First-principles data

With r2SCAN-L, we obtain for lithium peroxide (P42/mnm) (3 GPa) a theoretical Eg^dir of 3.670 eV. In experiments on LiO (P63/mmc) at ambient pressure, the optical gap is 3.0 eV (powder, 295 K, UV/Vis diffuse reflectance).

With TPSSh, we obtain for KO2RbTl2 (Cm) (ε_biax = -2.4% in the (010) plane, all other strains zero) a theoretical Eg^dir of 2.446 eV.

With evGW@r2SCAN, we obtain for scandium aluminate (Pmc21) a theoretical Eg^dir of 7.192 eV.

Calculations on Ge2SSe3 (Cm) (ε_biax = -3.6% in the (001) plane) with QSGW yield a theoretical Eg^dir of 2.975 eV.

With MGGAC, we obtain for monoclinic gallium(III) sulfide (-1% strain applied along the [010] axis) a theoretical Eg^dir of 2.975 eV. Measurements on unstrained Ga2S3 (Cc) find a band gap of 3.2 eV.

With DFT (r2SCAN), we obtain for Ba2GeS4 (Ama2) (lattice parameters set to Ba2SiS4 values) a theoretical Eg^dir of 3.197 eV.

With RS-DDH, we obtain for cubic perovskite strontium metasilicate (-2.4% strain applied along the [110] axis) a theoretical Eg^dir of 6.218 eV.

With PBE0, we obtain for CF2In2 (P-3m1) a theoretical Eg^dir of 1.021 eV.

Calculations on cubic cadmium selenide (F-43m) with GW (G₀W₀@PBEsol) yield a theoretical Eg^dir of 1.208 eV. Experimentally, it has a band gap of 1.7 eV (sphalerite, 300 K, direct).

With vdW-DF2, we obtain for Sc3YAl2N6 (P-3m1) a theoretical Eg^dir of 1.308 eV.

Calculations on Ag3As11 (Cm) with optB88-vdW yield a theoretical Eg^dir of 0.635 eV.

With HISS, we obtain for Be2S3TeZn2 (Amm2) (4 GPa) a theoretical Eg^dir of 3.007 eV.

With hybrid DFT (HSE06), we obtain for CdMg2S2Se (R3m) (4 GPa) a theoretical Eg^dir of 2.714 eV.

Calculations on Al2GaN3 (Immm) (-2.4% strain applied along the [010] axis) with DFT (PBEsol) yield a theoretical Eg^dir of 2.697 eV. Measurements on Al2GaN3 (alloy, P63mc) find a band gap of 4.87 eV (film, optical transmittance and reflectance).

Calculations on Al8NP7 (P-4m2) with optB88-vdW yield a theoretical Eg^dir of 1.054 eV.

Calculations on CaSSeZn (Pmm2) with hybrid DFT (HSE06) yield a theoretical Eg^dir of 2.761 eV.

With hybrid DFT (HSE06), we obtain for CsGaSe2 (C2/c) a theoretical Eg^dir of 3.541 eV and a harmonic mean of the directional hole effective masses of 1.390 m_0.

Calculations on CaMg5As4 (P-3m1) with PBE0 yield a theoretical Eg^dir of 2.632 eV.

With WC, we obtain for Pb4SSe2Te (Cmmm) (remark: doubtful: the gap is so narrow that the bands may be crossed or inverted) a theoretical Eg^dir of 0.093 eV.

With HSEsol, we obtain for BaCaMgTe3 (Cmcm) (+3% biaxial strain in the (100) plane) a theoretical Eg^dir of 2.427 eV.

With DD-r2SCANH, we obtain for cadmium metastannate (R3c) a theoretical Eg^dir of 3.365 eV. Measurements on CdSnO3 (Pnma) find a band gap of 3.0 eV (powder).

Calculations on Cd3Te4Zn (P-4m2) with BLYP yield a theoretical Eg^dir of 0.316 eV.

With WC, we obtain for SSeSn (I212121) (lattice parameters set to GeSSe values) a theoretical Eg^dir of 1.447 eV.

With evGW0@r2SCAN, we obtain for Sr2Sb2O2S3 (C2/m) (-2.4% biaxial strain in the (001) plane) a theoretical Eg^dir of 2.239 eV. Experiment gives unstrained Sr2Sb2O2S3 (P21/c) a band gap of 2.44 eV (powder, diffuse reflectance).

With hybrid DFT (HSE06), we obtain for ClI2KSn (P21/m) a theoretical Eg^dir of 2.964 eV.

Calculations on CdMgS2 (R3m) with hybrid DFT (HSE06) yield a theoretical Eg^dir of 2.784 eV.

With optB88-vdW, we obtain for Pb2SeTe (Pmm2) a theoretical Eg^dir of 0.395 eV. Experiment gives PbSe0.5Te0.5 (alloy, Fm-3m) a band gap of 0.3 eV (300 K, optical gap).

With WC, we obtain for Cs3MoNaO8W (P3m1) (ε_biax = -0.5% in the (0001) plane) a theoretical Eg^dir of 4.713 eV.

With HSE06+D3(BJ), we obtain for Hg2AsI2 (P-1) a theoretical Eg^dir of 2.475 eV.

Calculations on HSbSi (P3m1) with HSE06+D3(BJ) yield a theoretical Eg^dir of 2.721 eV.

With M06-SX, we obtain for SiGe (P-6m2) (at 3 GPa) a theoretical Eg^dir of 1.325 eV.

Calculations on AlCd3O6Sc (R3m) (16 GPa) with GW (G₀W₀@PBEsol) yield a theoretical Eg^dir of 1.868 eV.